Simulation summary

When BiBaPO6 (P312) is calculated with DFT-LDA, the calculated minimum vertical band gap is 1.517 eV. When NbGaBa2O6 (P4/mmm) (-2.4% uniaxial strain along [100], other dimensions held) is calculated with GW (G0W0 from PBEsol), the calculated minimum vertical band gap is 2.737 eV. When C4H6N10 (P21/c) is calculated with HISS, the calculated minimum vertical band gap is 2.709 eV. We ran HSE on Au2HfS2Se (C2/m) and found that its calculated minimum vertical band gap is 1.177 eV. We ran DD-r²SCANH on tantalum pentoxide (C2/m) (+2.4% uniaxial strain along [100], other dimensions held) and found that its calculated minimum vertical band gap is 5.793 eV. As measured, unstrained Ta2O5 (Amm2) has a band gap of 4.0 eV (powder, diffuse reflectance). We ran M05 on C3Se8 (P-1) and found that its calculated minimum vertical band gap is 2.993 eV. We ran DFT-LDA on SnHf2S4Se2 (P-3m1) and found that its calculated minimum vertical band gap is 0.859 eV. We ran HSE on Ag2In2STe3 (C2) (at 3 GPa) and found that its calculated minimum vertical band gap is 1.191 eV.